1. SrGeMoO₆ (P312): PET-OMat-S (machine-learned potential) atomic volume 13.8 Å³/atom
2. (111)-oriented L12 In₃Sc surface (Pm-3m), 10.3-Å-thick slab: DFT-PBE WF 4.10 eV
3. rock-salt HfN (Fm-3m), S substituting for N, doped with 12.5% sulfur: DFT-PBE density of states N(E) averaged over approximately EF ± 0.4 eV 0.277 states/eV per atom
4. ZrTaC2 (P4/mmm), (110) surface, 6.9 Å film: DFT (LDA) (remark: doubtful: it includes the strain energy of another functional's geometry) γ_surf 1.92 J m-2
5. (010)-oriented ordered PtGe₀.₅Si₀.₅ surface (Pmc2₁), 12.0-Å-thick slab: DFT-r2SCAN (remark: doubtful: it includes the strain energy of another functional's geometry) γ_surf 1.82 J m-2
6. Os₂Sc (P6₃/mmc), Ti substituting for Sc, 1/12 substitution: r2SCAN+SOC (remark: doubtful: it includes the strain energy of another functional's geometry) substitution energy 0.71 eV
7. SnPb2HgSeTe3 (Pm): DFT-PBEsol ΔE_mix vs. Amm2 Pb₃HgSeTe₃ and Amm2 Sn₃HgSeTe₃ -0.040 meV/atom
8. LiNaGe₂Si₂N₆ (Cm): DFT-PBE enthalpy of formation -0.64 eV per atom
9. InGaAl3N5 (R3m): DFT-PBE lattice constant a 3.217 angstrom, lattice constant c 39.78 angstrom
10. (010)-oriented AuCoSi₂ surface (Pmc2₁), 12.0-Å-thick slab: DFT-PBE density of states N(E) averaged over approximately EF ± 0.2 eV 0.582 states/eV per atom
11. (10-10)-oriented δ′-NbN surface (P6₃/mmc), 10.3-Å-thick slab: DFT-PBE WF 3.67 eV [experimental value: NbN (phase not stated): work function 3.92 eV]
12. Sc₄Sb₄SeS₅Te₆, 2D form: DFT-PBEsol ⟨dNN⟩ 2.677 angstrom, thickness excluding van der Waals radii 6.894 angstrom, lattice constant a 7.838 angstrom, b 14.05 angstrom, average distance d_avg from Se to the 3 nearest atoms 2.727 angstrom, average distance d_avg from S to the 3 nearest atoms 2.606 angstrom
13. (010)-oriented SnPd surface (Pnma), 3.9-Å-thick slab: DFT-PBE calculated Eg 0.00 eV [experimental value: bulk SnPd (B31, Pnma): band gap 0 eV (a metal, no gap)]
14. MnZn (Pm-3m): DFT-PBEsol net magnetic moment μ 1.39 Bohr magnetons per atom
15. ordered In₀.₅Al₀.₅As (R3m), Zn substituting for In, in-plane biaxial strain of -1.2%, (0001) orientation (pseudocubic {111}), 1-in-7 substitution: DFT-PBEsol calculated widest gap in the density of states around EF 0.382 eV, calculated energy gap between occupied and unoccupied states 0.000 eV
16. 4H-SiC, B substituting for C (site 2 of 2), 1/16 substitution: SevenNet-l3i5+D3(BJ) (machine-learned potential) substitution energy 1.75 eV
17. BiSnSbTe₄ (R3m): SevenNet-l3i5 (machine-learned potential) (remark: doubtful: it includes the strain energy of another functional's geometry) enthalpy of formation -0.22 eV per atom
18. Ti₂ZrHfN₂ (Cmmm): PET-OMat-S (machine-learned potential) (remark: without LO-TO splitting) ω_max(Γ) 565 1/cm
19. Co (Fm-3m): AM05 density of states N(E) averaged over approximately EF ± 0.4 eV 1.183 states/eV per atom, near-EF spin polarization -64.32 %, maximum site-projected spin moment 1.642 Bohr magnetons [experimental value: Co (cubic close-packed (fcc), nanocrystalline, Fm-3m): ordered moment 1.8 μB (film, 21.6 nm, for Co, 300 K, SQUID magnetometry)]
20. SnSi7 (R3), neutral Si vacancy (next to 3 Si), 32-atom cell: DFT-PBEsol average displacement of first-nearest-neighbor atoms away from the defect site 0.031 angstrom, largest displacement of a host atom 1.269 angstrom
21. Sn₃TiS₄TeSe₃ (Cm): PET-OMAD-S (machine-learned potential) atomic volume 24.4 Å³/atom
22. (100)-oriented ordered Hf₀.₅Zr₀.₅O₂ surface (I-4m2), 6.0-Å-thick slab: DFT-PBE calculated Eg 3.64 eV
23. ordered Hf₀.₅Ti₀.₅O₂ (Pmc2₁), neutral vacant Hf site, supercell size: 24 atoms: LDA+U net spin magnetisation per cell 2 Bohr magnetons, maximum site-projected spin moment 0.685 Bohr magnetons
24. (11-20)-oriented CSi₃ surface (R3m), 8.3-Å-thick slab: WC WF 4.59 eV